PBE+D3(BJ) gives CuAl3 (P-3m1) a volume of 14.5 Å³ per atom.
LDA predicts that Mg2ZnO3 (I4/mmm, #139) (uniaxial [100] strain of +0.8%) has a volume of 9.3 Å³ per atom.
PBE predicts that PdNi7Ge7Si (Pm) has a formation energy of -0.34 eV per atom.
HSE06@PBE gives Zn3S2Se (Cc, #9) (uniaxial [100] strain of -0.8%) a calculated smallest direct gap of 3.212 eV.
PBEsol predicts that HfCu (P-6m2, #187) has a density of states within about 0.2 eV of the Fermi level of 0.948 states/eV per atom and a mean Fermi velocity of 3.249 10⁵ m/s.
PBE gives HfNb2Mo3N6 (P-6m2) (P-6m2 order with 0% unlike pairs) (remark: doubtful: it includes the strain energy of another functional's geometry) an energy relative to the P3m1 order of -7.622 meV/atom.
PBEsol predicts that In2B (Pnnm, #58) has a density of states within about 0.2 eV of the Fermi level of 0.331 states/eV per atom.
MACE-MPA-0 (machine-learned potential) gives HfSnS4 (Imma) a volume of 23.9 Å³ per atom.
SevenNet-l3i5 (machine-learned potential) predicts that FePt3Si4 (R3, #146) has an elastic constant C11 of 217.6 GPa, an elastic constant C12 of 197.8 GPa, an elastic constant C13 of 201.1 GPa, an elastic constant C33 of 254.1 GPa and an elastic constant C44 of 18.39 GPa.
PBEsol predicts that Ag3Au5 (I4/mmm) has a lattice constant a of 5.730 Å, a lattice constant c of 8.194 Å, a density of 16.15 g/cm³, a mean distance to the nearest neighbour of 2.865 Å, a shortest distance from Au to its first shell of neighbours of 2.865 Å and a longest distance from Au to its first shell of neighbours of 2.881 Å.
r2SCAN+rVV10 gives ceria (CeO2) (Fm-3m) a volume of 13.3 Å³ per atom. Measurements on CeO2 (Fm-3m) find a volume of 13.20 Å³/atom (diffraction).
PBE gives MnFePd3Ni3 (Amm2, #38) (uniaxial [010] strain of +1.5%) a density of states within about 0.2 eV of the Fermi level of 0.705 states/eV per atom, a spin polarisation near the Fermi level of -50.00 %, a largest spin moment on one atom of 3.689 μB, an energy relative to the unstrained cell of 1.327 meV/atom and a uniaxial stress, positive in tension of 2.122 GPa.
vdW-DF predicts that BaCuP (P63/mmc) (+1% uniaxial strain along [0001]) has a density of states within about 0.2 eV of the Fermi level of 0.082 states/eV per atom, an energy relative to the unstrained cell of 0.754 meV/atom and a uniaxial stress, positive in tension of 0.744 GPa.
PBE+D3(BJ) gives wurtzite MgO (P63mc) (+2.4% uniaxial strain along [0001]) an energy relative to the unstrained cell of 1.225 meV/atom and a uniaxial stress, positive in tension of 1.671 GPa.
rev-vdW-DF2 predicts that In7GaGeSe7 (P3m1) has a formation energy of -0.35 eV per atom.
PBEsol gives Mg3PAs (Pmm2) a lattice constant a of 4.231 Å, a lattice constant b of 4.334 Å, a lattice constant c of 6.199 Å, a density of 2.612 g/cm³, a mean distance to the nearest neighbour of 2.608 Å and a shortest distance from P to its first shell of neighbours of 2.583 Å.
RPBE predicts that a sheet of BiSb3S6 (remark: doubtful: it relaxed to a cell whose proportions differ from the given one's by over 8%) has a calculated band gap of 1.28 eV.
PBE predicts that Rb2SnO2 (P212121, #19) (under biaxial strain of -1.5% in the (001) plane) has a lattice constant a of 5.807 Å, a lattice constant b of 7.533 Å, a lattice constant c of 11.53 Å, a density of 4.235 g/cm³, a mean distance to the nearest neighbour of 2.371 Å and a shortest distance from Sn to its first shell of neighbours of 2.028 Å. Measurements on Rb2SnO2 (P212121) find a = 5.761, b = 7.493, c = 11.167 Å (diffraction, on the paper's own axes).
LDA gives Li2AgSb (Cmcm, #63) (under biaxial strain of +2.4% in the (001) plane) a volume of 19.7 Å³ per atom. In experiments on unstrained Li2AgSb (F-43m), the volume is 17.83 Å³/atom (diffraction).
MACE-MPA-0 (machine-learned potential) predicts that CaPbZr2O6 (Amm2, #38) has a lowest optical phonon at the zone centre (negative if imaginary) of 21.39 cm⁻¹.
PBE0@PBE gives Ge3Si5 (Cm) a calculated band gap of 1.62 eV.
r2SCAN+rVV10 predicts that lead metastannate (Cmcm, #63) (same cell size and shape as PbGeO3) has a calculated band gap of 2.40 eV. In experiments on unstrained PbSnO3 (Fd-3m), the band gap is 2.8 eV (powder, UV-vis diffuse reflectance).
PBE predicts that zinc-blende InSb (F-43m) has a lattice constant a of 6.640 Å, a density of 5.367 g/cm³, a mean distance to the nearest neighbour of 2.875 Å, a shortest distance from In to its first shell of neighbours of 2.875 Å and a longest distance from In to its first shell of neighbours of 2.875 Å. As measured, InSb (F-43m) has a = 6.479 Å (298 K) and a density of 5.8 g/cm³.
PBE predicts that MgCd3Zn2S6 (P3m1) (-0.75% uniaxial strain along [1-100]) has a mean transverse strain of 0.230 %.